DFT results

W2Ge3 in I4/mmm / r2SCAN / volumetric mass density 12.85 g/cm³ / nearest-neighbor distance averaged over all atoms 2.680 Å / a-axis lattice constant 3.253 Å / lattice constant c 14.30 Å / ⟨dNN⟩ (Ge site, 10-fold coordination) 2.741 Å
zinc-blende InP in F-43m, -0.75% uniaxial strain along [001] / PBEsol / volumetric mass density 4.776 g/cm³ / nearest-neighbor distance averaged over all atoms 2.544 Å / shortest In–neighbor distance in the first coordination shell 2.544 Å / distance from indium to the furthest atom in its first coordination sphere 2.544 Å / average strain perpendicular to the loading direction 0.270 % [expt.: unstrained InP (F-43m): density 4.791 g/cm³ (300 K)]
half-Heusler MgNiSb / PBEsol / volumetric mass density 6.264 g/cm³ / nearest-neighbor distance averaged over all atoms 2.603 Å / a-axis lattice constant 6.010 Å / ⟨dNN⟩ (Ni site, 8-fold coordination) 2.603 Å [expt.: a = 6.04 Å]
Ta2RuAl5 in P4/mmm, #123 / r2SCAN / volumetric mass density 7.999 g/cm³ / nearest-neighbor distance averaged over all atoms 2.711 Å / a-axis lattice constant 3.834 Å / lattice constant c 8.443 Å / ⟨dNN⟩ (Ta site, 12-fold coordination) 2.805 Å
Cs2PbCl6 in Fm-3m, -2.4% biaxial strain in the (001) plane / PBEsol / volumetric mass density 4.135 g/cm³ / nearest-neighbor distance averaged over all atoms 2.771 Å / shortest Cs–neighbor distance in the first coordination shell 3.597 Å / distance from cesium to the furthest atom in its first coordination sphere 3.682 Å / lattice strain perpendicular to the (001) planes 2.238 %
antifluorite Rb2O in Fm-3m, #225 / PBEsol / volumetric mass density 4.149 g/cm³ / nearest-neighbor distance averaged over all atoms 2.896 Å / a-axis lattice constant 6.689 Å / ⟨dNN⟩ (Rb site, 4-fold coordination) 2.896 Å [expt.: density 4 g/cm³, a = 6.74 Å (fluorite, X-ray diffraction)]
BeTe in F-43m, #216, (110) plane strained biaxially by +2.4% / PBEsol / volumetric mass density 4.956 g/cm³ / nearest-neighbor distance averaged over all atoms 2.445 Å / shortest Te–neighbor distance in the first coordination shell 2.445 Å / distance from tellurium to the furthest atom in its first coordination sphere 2.475 Å / lattice strain perpendicular to the (110) planes -1.079 % [expt.: unstrained BeTe (zincblende, F-43m): density 5.09 g/cm³ (calculated density)]
Li4ClF3 in Pm-3m, #221 / PBEsol / volumetric mass density 2.375 g/cm³ / nearest-neighbor distance averaged over all atoms 2.190 Å / a-axis lattice constant 4.380 Å / mean nearest-neighbour (NN) distance of chlorine for a coordination number of 6 2.190 Å / mean nearest-neighbour (NN) distance of fluorine for a coordination number of 6 2.190 Å
Al3N2As in P3m1, #156 / PBEsol / volumetric mass density 3.752 g/cm³ / nearest-neighbor distance averaged over all atoms 1.986 Å / a-axis lattice constant 3.282 Å / lattice constant c 8.724 Å / ⟨dNN⟩ (As site, 4-fold coordination) 2.377 Å
TiMo3 in Cmmm, #65 / PBEsol / volumetric mass density 9.075 g/cm³ / nearest-neighbor distance averaged over all atoms 2.689 Å / a-axis lattice constant 3.123 Å / lattice parameter b 4.478 Å / lattice constant c 8.785 Å / ⟨dNN⟩ (Ti site, 8-fold coordination) 2.718 Å
CdTe, +0.8% uniaxial strain parallel to [110] / PBEsol / volumetric mass density 5.811 g/cm³ / nearest-neighbor distance averaged over all atoms 2.812 Å / shortest Cd–neighbor distance in the first coordination shell 2.812 Å / distance from cadmium to the furthest atom in its first coordination sphere 2.815 Å / average strain perpendicular to the loading direction -0.274 % [expt.: unstrained CdTe (cubic, F-43m): density 5.86 g/cm³]
CsCl-type ScRu / PBEsol / volumetric mass density 7.618 g/cm³ / nearest-neighbor distance averaged over all atoms 2.745 Å / a-axis lattice constant 3.169 Å / ⟨dNN⟩ (Sc site, 8-fold coordination) 2.745 Å [expt.: density 7.4 g/cm³ (B2), a = 3.203 Å (diffraction)]
K2AgBiCl6 in Fm-3m / r2SCAN / volumetric mass density 3.299 g/cm³ / nearest-neighbor distance averaged over all atoms 2.885 Å / a-axis lattice constant 10.70 Å / ⟨dNN⟩ (K site, 12-fold coordination) 3.782 Å
2H-AgInO2 in P63/mmc, #194 / PBEsol / volumetric mass density 7.213 g/cm³ / nearest-neighbor distance averaged over all atoms 2.090 Å / a-axis lattice constant 3.286 Å / lattice constant c 12.54 Å / ⟨dNN⟩ (Ag site, 2-fold coordination) 2.059 Å
Rh3Pt in P-6m2, #187 / PBEsol / volumetric mass density 14.98 g/cm³ / nearest-neighbor distance averaged over all atoms 2.666 Å / a-axis lattice constant 2.702 Å / lattice constant c 8.834 Å / ⟨dNN⟩ (Rh site, 12-fold coordination) 2.695 Å
Cd2BeSeTe2 in I-4m2 / PBEsol / volumetric mass density 5.623 g/cm³ / nearest-neighbor distance averaged over all atoms 2.559 Å / a-axis lattice constant 4.242 Å / lattice constant c 18.65 Å / ⟨dNN⟩ (Be site, 4-fold coordination) 2.485 Å
CaAl2Ge2 in P-3m1, #164 / PBEsol / volumetric mass density 3.760 g/cm³ / nearest-neighbor distance averaged over all atoms 2.629 Å / a-axis lattice constant 4.164 Å / lattice constant c 7.037 Å / ⟨dNN⟩ (Ge site, 4-fold coordination) 2.556 Å [expt.: a = 4.175, c = 7.173 Å (powder, X-ray diffraction)]
rock-salt SiC / PBEsol / volumetric mass density 4.053 g/cm³ / nearest-neighbor distance averaged over all atoms 2.018 Å / a-axis lattice constant 4.035 Å / smallest separation between any silicon atom and another atom 2.018 Å [expt.: SiC (α, P63mc): density 3.2 g/cm³ (ceramic, sintered)]
Ga2AlN3 in I-4m2, #119 / PBEsol / volumetric mass density 5.208 g/cm³ / nearest-neighbor distance averaged over all atoms 1.921 Å / a-axis lattice constant 3.156 Å / lattice constant c 13.35 Å / ⟨dNN⟩ (Ga site, 4-fold coordination) 1.947 Å
C15 ZrW2 / PBEsol / volumetric mass density 14.01 g/cm³ / nearest-neighbor distance averaged over all atoms 2.834 Å / a-axis lattice constant 7.579 Å / ⟨dNN⟩ (W site, 6-fold coordination) 2.679 Å [expt.: density 14.31 g/cm³ (Cu2Mg type), a = 7.61 Å (C15 (Cu2Mg type))]
Pt, +1.5% uniaxial strain parallel to [110] / PBEsol / volumetric mass density 21.48 g/cm³ / nearest-neighbor distance averaged over all atoms 2.759 Å / shortest Pt–neighbor distance in the first coordination shell 2.759 Å / distance from platinum to the furthest atom in its first coordination sphere 2.812 Å / average strain perpendicular to the loading direction -0.592 % [expt.: unstrained Pt (native platinum, Fm-3m): density 21.45 g/cm³]
RuIr in P4/mmm / PBEsol / volumetric mass density 17.78 g/cm³ / nearest-neighbor distance averaged over all atoms 2.682 Å / a-axis lattice constant 2.682 Å / lattice constant c 3.807 Å / ⟨dNN⟩ (Ru site, 12-fold coordination) 2.685 Å
hcp Zn in P63/mmc / r2SCAN / volumetric mass density 7.416 g/cm³ / nearest-neighbor distance averaged over all atoms 2.591 Å / a-axis lattice constant 2.591 Å / lattice constant c 5.035 Å / ⟨dNN⟩ (Zn site, 12-fold coordination) 2.760 Å [expt.: density 7.13 g/cm³ (distorted hcp), a = 2.66, c = 4.96 Å (hcp)]
TaSb2 in C2/m, #12 / PBEsol / volumetric mass density 10.61 g/cm³ / nearest-neighbor distance averaged over all atoms 2.840 Å / a-axis lattice constant 10.23 Å / lattice parameter b 3.635 Å / lattice constant c 8.285 Å / interaxial angle β in the conventional cell 120.4 deg [expt.: a = 10.225, b = 3.646, c = 8.295 Å (monoclinic, powder XRD, on the paper's own axes)]